Simulation summary

pyrite-type manganese ditelluride | r2SCAN | unit cell dimension a 6.951 angstrom [lab value: a = 6.95 Å (C2 (pyrite type), diffraction)]
roquesite (copper indium disulfide) | LDA | unit cell dimension a 5.427 angstrom | length of lattice vector c 10.927 angstrom [lab value: a = 5.528, c = 11.08 Å (chalcopyrite, 298 K)]
KAg2PS4 in I-42m, no. 121 | r²SCAN+D3 | unit cell dimension a 6.617 angstrom | length of lattice vector c 8.049 angstrom [lab value: a = 6.647, c = 8.169 Å (diffraction)]
Y-cesium tin triiodide | optB88-vdW | unit cell dimension a 10.451 angstrom | length of lattice vector b 4.753 angstrom | length of lattice vector c 17.731 angstrom [lab value: a = 10.35, b = 4.763, c = 17.684 Å (300 K, diffraction, on the paper's own axes)]
Cd3As2 in I41/acd | vdW-DF3-opt2 | unit cell dimension a 12.722 angstrom | length of lattice vector c 25.671 angstrom [lab value: a = 12.653, c = 25.458 Å (centered tetragonal, single crystal, X-ray diffraction)]
VMoO5 in P4/n | revTPSS | unit cell dimension a 6.630 angstrom | length of lattice vector c 4.450 angstrom [lab value: a = 6.608, c = 4.265 Å]
Cs2ZnGe3Se8 in P2_12_12_1, no. 19 | LAK | unit cell dimension a 7.731 angstrom | length of lattice vector b 12.991 angstrom | length of lattice vector c 18.102 angstrom [lab value: a = 7.576, b = 12.619, c = 17.654 Å (293 K, diffraction, on the paper's own axes)]
zircon-type dysprosium orthovanadate | MS2 | unit cell dimension a 7.110 angstrom | length of lattice vector c 6.253 angstrom [lab value: a = 7.148, c = 6.308 Å (powder)]